yttrium titanium oxide YTi3O6 (Ia-3) / r2SCAN+U / volume: 11.9 Å³/atom
calcium palladium vanadium oxide Ca2PdV2O8 (C2/m) / r2SCAN+rVV10 / volume: 14.1 Å³/atom
zinc-blende silver monoiodide / r2SCAN+rVV10 / volume: 34.6 Å³/atom; vs measured: volume 34.31 Å³/atom (diffraction)
PbMgSi2O6 (C2/c) / DFT (r2SCAN) / volume: 11.8 Å³/atom
intermetallic Cs3Au7 (Cmmm) / r2SCAN+rVV10 / volume: 28.2 Å³/atom
HgSb (Pbca) / r2SCAN+rVV10 / volume: 29.3 Å³/atom
rubidium barium tin telluride Rb2BaSnTe4 (P2_1/c) / r2SCANh / volume: 43.3 Å³/atom
intermetallic PaAu2Sn (P6_3/mmc) / DFT (r2SCAN) / volume: 22.5 Å³/atom
WReS3Br (P-1) / r2SCAN+rVV10 / volume: 19.7 Å³/atom
indium aluminum bismuth antimonide InAl4Bi2Sb3 (R3m) / r2SCAN+rVV10 / volume: 31.3 Å³/atom
YCoSn (Pnma) / DFT (r2SCAN) / volume: 21.1 Å³/atom
Ca2PdH4 (Pnma) / DFT (r2SCAN) / volume: 12.3 Å³/atom